With r2SCAN meta-GGA, we obtain for ZrMoGe [P-62m] a mean atomic volume of 17.5 Å³/atom.
With r2SCAN meta-GGA, we obtain for Ta2Si (ditantalum silicide) [I4/mcm] a mean atomic volume of 16.0 Å³/atom.
Calculations on KFe2Se2 [C2/m] with r2SCAN+rVV10 yield a mean atomic volume of 20.9 Å³/atom.
Measurements on WOF4 (C2/m) find a volume of 14.86 Å³/atom (diffraction). With r2SCAN+D4, we obtain for WOF4 (tungsten(VI) oxytetrafluoride) [P-1] a mean atomic volume of 14.4 Å³/atom.
With DFT (PBE), we obtain for ZrOF2 [Imma] a mean atomic volume of 13.5 Å³/atom.
With r2SCAN+U, we obtain for Na2FeO3 [Cc] a mean atomic volume of 12.3 Å³/atom.
Calculations on Ni2ZrSb [P63/mmc] with r2SCAN meta-GGA yield a mean atomic volume of 15.8 Å³/atom.
With DFT (PBE), we obtain for KNaCdTe2 [P-1] a mean atomic volume of 36.8 Å³/atom.
Calculations on (Se8)(SI2)2 [P1] with r2SCAN+rVV10 yield a mean atomic volume of 32.5 Å³/atom.
Calculations on TlNiF3 [P63/mmc] with DFT (PBE) yield a mean atomic volume of 16.8 Å³/atom.
Calculations on ScMgMnCo3 [R3m] with r2SCAN meta-GGA yield a mean atomic volume of 14.2 Å³/atom.
With r2SCAN meta-GGA, we obtain for NaRuGe [I-42m] a mean atomic volume of 18.8 Å³/atom.
Calculations on BeMoO4 [I-4] with r2SCAN+U yield a mean atomic volume of 19.0 Å³/atom.
With r2SCAN+rVV10, we obtain for AuSBr7 [Cm] a mean atomic volume of 32.5 Å³/atom.
Calculations on NaFe(SeO3)2 [P2_1/c] with r2SCAN meta-GGA yield a mean atomic volume of 12.5 Å³/atom.
With r2SCAN+U, we obtain for CsPdVF6 [Imma] a mean atomic volume of 16.7 Å³/atom.
Calculations on BaZrSe3 (barium zirconium selenide) [Pnma] with r2SCAN+rVV10 yield a mean atomic volume of 28.1 Å³/atom.
Calculations on KCrCl3 [Pnma] with r2SCAN+rVV10 yield a mean atomic volume of 23.3 Å³/atom.
Calculations on Sc3Ti2Sn3 [P6_3/mcm] with DFT (PBE) yield a mean atomic volume of 21.5 Å³/atom.
With r2SCAN meta-GGA, we obtain for Co5Ga4Ge3 [R-3m] a mean atomic volume of 12.9 Å³/atom.
Calculations on Na2MgSnSe4 [Pmn2_1] with r2SCAN+rVV10 yield a mean atomic volume of 29.6 Å³/atom.
With r2SCAN+rVV10, we obtain for AgMn2Se3 [Cmc21] a mean atomic volume of 24.8 Å³/atom.
Experimentally, CoV2O6 (C2) has a volume of 11.12 Å³/atom (diffraction). With r2SCAN+U, we obtain for CoV2O6 (cobalt(II) metavanadate) [C2/m] a mean atomic volume of 25.5 Å³/atom.
With r2SCAN meta-GGA, we obtain for YbHf2Ta3Ge3 [I4/mmm] a mean atomic volume of 19.1 Å³/atom.
Calculations on RbKTe [P6_3/mmc] with r2SCAN+rVV10 yield a mean atomic volume of 38.5 Å³/atom.
With r2SCAN meta-GGA, we obtain for AcCdInO4 [Pnnm] a mean atomic volume of 15.6 Å³/atom.
Calculations on Th2ReOs3 [P6_3/mmc] with r2SCAN meta-GGA yield a mean atomic volume of 19.1 Å³/atom.
With DFT (PBE), we obtain for Gd4Pt5 [P-62m] a mean atomic volume of 21.8 Å³/atom.
In the lab, AuIn2 (Fm-3m) shows a volume of 22.91 Å³/atom (diffraction). With r2SCAN meta-GGA, we obtain for AuIn2 [P6_3/mmc] a mean atomic volume of 24.4 Å³/atom.
With r2SCAN meta-GGA, we obtain for LiSrScF6 [P321] a mean atomic volume of 14.0 Å³/atom.
With r2SCAN meta-GGA, we obtain for Ta2ON2 [Pnma] a mean atomic volume of 10.0 Å³/atom.
With r2SCAN meta-GGA, we obtain for MnFe2TeSe3 [P1] a mean atomic volume of 26.1 Å³/atom.